Computed values

crystal & symmetry & case & functional & remark & result & experiment \\
\hline
Yb₃InC & Pm-3m & uniaxial strain ε = -0.5% along [111] & r²SCAN & 4f levels left out & computed band-gap energy 0.00 eV & - \\
In₂IBr & C2/m & - & PET-OMAD-S+D3(BJ) (machine-learned potential) & - & Voigt–Reuss–Hill shear modulus 6.94 GPa; Hill-averaged Young's modulus 18.98 GPa; ν_H 0.367 & - \\
Nb₂Co₂GeSi & Pmc2₁ & - & PET-OMat-S (machine-learned potential) & - & atomic volume 13.9 Å3/atom & - \\
CdPb₄S₅ & I4/mmm & - & PBEsol & - & softest optical mode frequency at q = 0 (negative if unstable) -54.96 cm^-1 & - \\
ZnAl₂Se₂S₂ & P-4 & - & SCAN0 & - & computed band-gap energy 4.55 eV & - \\
Ru2As2TeSe & P-1 & at 4 GPa & r²SCAN0 & - & computed E_g (direct) 2.673 eV & - \\
In₂Ga₄TeS₃Se₂ & Cm & shear strain of +3% between the [010] and [001] directions & rev-vdW-DF2 & - & electron effective mass m* 0.21 m₀ & - \\
C₂₄H₁₂Cl₄N₄O₂S₈ & P-1 & - & r²SCAN+D3(BJ) & - & lattice constant a 3.683 Å; b lattice parameter 12.08 Å; unit-cell parameter c 15.67 Å; ρ_calc 1.909 g/cm3; mean nearest-neighbor separation 1.305 Å; shortest O–neighbor distance in the first coordination shell 1.254 Å & a = 3.757, b = 12.243, c = 15.804 Å (293.1 K, X-ray diffraction, on the paper's own axes) \\
Sc₄SnBiTe₂ & P2/m & - & MACE-MPA-0 (machine-learned potential) & - & bulk modulus B 59 GPa & - \\
ω-Ti & - & uniaxial strain ε = -0.5% along [0001] & MEAM (force field) & - & elastic strain energy 0.194 meV per atom; uniaxial stress σ (positive in tension) -0.766 GPa & - \\
HgZnO₂ & R-3m & (10-10) biaxial strain, ε = -2.4% & PBEsol & doubtful: a label or description may not fit the structure that was computed & atomic volume 12.9 Å3/atom & - \\
C₁₂H₂₀CoN₂O₁₂ & C2/m & under 2 GPa & rVV10 & - & lattice constant a 11.40 Å; b lattice parameter 9.552 Å; unit-cell parameter c 7.320 Å; ρ_calc 1.847 g/cm3; mean nearest-neighbor separation 1.127 Å; shortest C–neighbor distance in the first coordination shell 1.085 Å & - \\